Calculated properties

r²SCAN+D4 gives AlGeTe3 (C2/m) a formation energy of -0.30 eV/atom. In experiments on Li3AlN2 (cubic, Ia-3), the formation enthalpy is -0.9808 eV/atom (298 K, oxide melt solution calorimetry). r²SCAN+rVV10 predicts that tetragonal Li3AlN2 (I-42d) has a formation energy of -0.98 eV/atom. Experiment gives P4S5 (P21) a formation enthalpy of -0.351 eV/atom (298 K). r²SCAN+rVV10 gives P4S5 (P21/m) a formation energy of -0.18 eV/atom. r²SCAN predicts that triclinic Ag2ScInF12 (P-1) has a formation energy of -2.33 eV/atom. Measurements on NaAlO2 (Pna21) find a formation enthalpy of -1133.1 kJ/mol, or -2.9359 eV/atom (298 K). r²SCAN gives orthorhombic NaAlO2 (Pbca) a formation energy of -2.80 eV/atom. r²SCAN+rVV10 predicts that Ba2Zn2I (P63/mmc) has a formation energy of -0.83 eV/atom. r²SCAN predicts that tetragonal Tc2BeSi2 (I4/mmm) has a formation energy of -0.37 eV/atom. r²SCAN gives hexagonal NaBaCoH6 (P63mc) a formation energy of -0.43 eV/atom. r²SCAN predicts that trigonal Mo2In7C (P-3m1) has a formation energy of 0.03 eV/atom. r²SCAN+rVV10 gives monoclinic RuIrSb2 (P21/m) a formation energy of -0.23 eV/atom. r²SCAN predicts that tetragonal MnFe2 (I4/mmm) has a formation energy of 0.10 eV/atom. r²SCAN+rVV10 gives HfZrI4 (P21/m) a formation energy of -0.95 eV/atom. GGA-PBE predicts that hexagonal LuPd2Zn3 (P6/mmm) has a formation energy of -0.60 eV/atom. GGA-PBEsol predicts that cubic Th2MgTe (Fm-3m) has a formation energy of -0.28 eV/atom. r²SCAN+rVV10 predicts that tetragonal TiWO2(PO4)2 (P4/n) has a formation energy of -2.60 eV/atom. r²SCAN gives hexagonal Sc3PtBe3Si2 (P-62m) a formation energy of -0.74 eV/atom. r²SCAN+D4 gives LiAu2PS4 (I222) a formation energy of -0.37 eV/atom. r²SCAN+rVV10 predicts that triclinic Hg3InSe4Br (P1) has a formation energy of -0.41 eV/atom. r²SCAN gives tetragonal LaLu5Os2Rh2 (P4/mmm) a formation energy of -0.56 eV/atom. r²SCAN predicts that ZrS (P63/mmc) has a formation energy of -1.75 eV/atom. When Sr2Si (Pnma) is measured, the formation enthalpy is -119.1 kJ/mol (powder, 298 K, Knudsen effusion mass spectrometry and weight loss). r²SCAN predicts that cubic Sr2Si (Fm-3m) has a formation energy of -0.46 eV/atom. r²SCAN predicts that hexagonal Li4(BH4)Cl3 (P63cm) has a formation energy of -1.21 eV/atom. r²SCAN+rVV10 predicts that orthorhombic KH2BrCl2 (Imm2) has a formation energy of -1.08 eV/atom. r²SCAN+rVV10 predicts that Sr2OsH6 (Fm-3m) has a formation energy of -0.70 eV/atom.